| Compound | Symmetry | System | Functional | Remark | Result | expt. |
|---|---|---|---|---|---|---|
| Bi2O2Se | I4/mmm | - | WC | - | softest optical mode frequency at q = 0 (negative if unstable) 54.84 cm-1 | - |
| TaNb2Au6 intermetallic | No. 166 | 6 GPa | DFT (r2SCAN) | - | softest optical mode frequency at q = 0 (negative if unstable) 53.62 cm-1 | - |
| Zr2RhZn intermetallic | No. 225 | - | hybrid DFT (HSE06) | - | softest optical mode frequency at q = 0 (negative if unstable) 64.53 cm-1 | - |
| Mg4LaY | F-43m | -1.5% biaxial strain in the (110) plane | PET-MAD-S 1.6 (machine-learned potential) | - | softest optical mode frequency at q = 0 (negative if unstable) 82.69 cm-1 | - |
| TiPtGa intermetallic | No. 194 | - | hybrid DFT (HSE06) | - | softest optical mode frequency at q = 0 (negative if unstable) 83.71 cm-1 | - |
| calcium aluminum gallium silicide (CaAl2GaSi) | No. 107 | - | hybrid DFT (HSE06) | - | softest optical mode frequency at q = 0 (negative if unstable) 103.6 cm-1 | - |
| Sr2SiF8 | C2/m | - | SevenNet-l3i5 (machine-learned potential) | - | softest optical mode frequency at q = 0 (negative if unstable) 77.39 cm-1 | - |
| Bi2Sb4O8Te | P-1 | - | DFT (PBEsol) | - | softest optical mode frequency at q = 0 (negative if unstable) 52.40 cm-1; average electronic part of the relative permittivity 7.708; directionally averaged long-wavelength refractive index 2.776 | - |
| NaBeAs | P-6m2 | on the lattice of NaBeP | DFT (r2SCAN) | - | softest optical mode frequency at q = 0 (negative if unstable) 145.2 cm-1 | - |
| Ag2Zn2AlGaTe6 | P1 | at 6 GPa | PET-MAD-S 1.6 (machine-learned potential) | - | softest optical mode frequency at q = 0 (negative if unstable) 21.94 cm-1 | - |
| In2Al2N3As | No. 6 | (001)-plane biaxial strain: -1% | PET-MAD-S 1.6 (machine-learned potential) | - | softest optical mode frequency at q = 0 (negative if unstable) 66.24 cm-1 | - |
| TaCoCu4 intermetallic | No. 216 | same cell size and shape as TaIrCu4 | DFT (r2SCAN) | doubtful: the cells may be in different spin or electronic states, so their differences needn't come from the stated change | softest optical mode frequency at q = 0 (negative if unstable) 89.18 cm-1 | - |
| Ti4NiAg intermetallic | No. 123 | same cell size and shape as Ti4NiCu | DFT (r2SCAN) | - | softest optical mode frequency at q = 0 (negative if unstable) 110.4 cm-1 | - |
| ScZrSi2Bi2 | No. 99 | - | DFT (PBEsol) | - | softest optical mode frequency at q = 0 (negative if unstable) 78.92 cm-1 | - |
| periclase (MgO) | - | +1.5% [001]/[110] shear strain | DFT (PBEsol) | - | softest optical mode frequency at q = 0 (negative if unstable) 386.9 cm-1; average electronic part of the relative permittivity 3.246; directionally averaged long-wavelength refractive index 1.802 | unstrained MgO (Fm-3m): refractive index = 1.736 (visible spectrum); unstrained MgO (rocksalt, Fm-3m): electronic permittivity = 2.95 (single crystal, 295 K, infrared reflectance) |
| ZrAgIn2 intermetallic | No. 123 | - | DFT (r2SCAN) | - | softest optical mode frequency at q = 0 (negative if unstable) 86.78 cm-1 | - |
| BaSrS2O8 | No. 148 | 10 GPa | PET-MAD-S 1.6+D3(BJ) (machine-learned potential) | - | softest optical mode frequency at q = 0 (negative if unstable) -61.62 cm-1 | - |
| wurtzite InSb | - | +1.5% [0001]/[1-100] shear strain | DFT (PBEsol) | - | softest optical mode frequency at q = 0 (negative if unstable) 27.88 cm-1 | - |
| cesium silver chloride (CsAg2Cl3) | No. 71 | - | SevenNet-l3i5 (machine-learned potential) | - | softest optical mode frequency at q = 0 (negative if unstable) 30.28 cm-1 | - |
| Ti2W intermetallic | No. 139 | - | EAM (force field) | - | softest optical mode frequency at q = 0 (negative if unstable) 180.7 cm-1 | - |
| InAlSTe | No. 6 | (001)-plane biaxial strain: -1% | DFT (PBEsol) | - | softest optical mode frequency at q = 0 (negative if unstable) 37.38 cm-1; average electronic part of the relative permittivity 13.98; directionally averaged long-wavelength refractive index 3.739 | - |
| V5Pt | Cmmm | - | DFT (r2SCAN) | - | softest optical mode frequency at q = 0 (negative if unstable) 155.7 cm-1 | - |
| lead mercury sulfide (PbHg3S4) | No. 121 | - | MACE-MPA-0 (machine-learned potential) | - | softest optical mode frequency at q = 0 (negative if unstable) 11.01 cm-1 | - |
| L21 NbCo2Al | - | +3% [001]/[110] shear strain | DFT (r2SCAN) | - | softest optical mode frequency at q = 0 (negative if unstable) 214.3 cm-1 | - |
| ordered CdS0.5Te0.5 | No. 166 | - | DFT (PBEsol) | - | softest optical mode frequency at q = 0 (negative if unstable) 43.93 cm-1 | - |
| NiCo2Sn2 intermetallic | No. 187 | - | PET-OMat-S (machine-learned potential) | not the ground state | softest optical mode frequency at q = 0 (negative if unstable) 72.47 cm-1 | - |
| Ga5Al2As4Sb3 | R3m | -1.5% biaxial strain in the (10-10) plane, other dimensions held | DFT (PBEsol) | - | softest optical mode frequency at q = 0 (negative if unstable) 29.08 cm-1 | - |
| CdBePH | No. 156 | - | hybrid DFT (HSE06) | - | softest optical mode frequency at q = 0 (negative if unstable) 62.33 cm-1 | - |
| ordered Ge0.1Si0.9 | No. 82 | - | GFN1-xTB (tight binding) | - | softest optical mode frequency at q = 0 (negative if unstable) 123.9 cm-1 | - |
| Pb3S2Se | No. 15 | -2.4% biaxial (001) strain at constant perpendicular cell length | DFT (r2SCAN) | - | softest optical mode frequency at q = 0 (negative if unstable) 44.30 cm-1 | - |
| ZnSm2Y intermetallic | No. 99 | same cell size and shape as MgSm2Y | DFT (PBEsol) | - | softest optical mode frequency at q = 0 (negative if unstable) 59.64 cm-1 | - |
| AlB3N3As | Pm | - | DFT (r2SCAN) | - | softest optical mode frequency at q = 0 (negative if unstable) 120.1 cm-1 | - |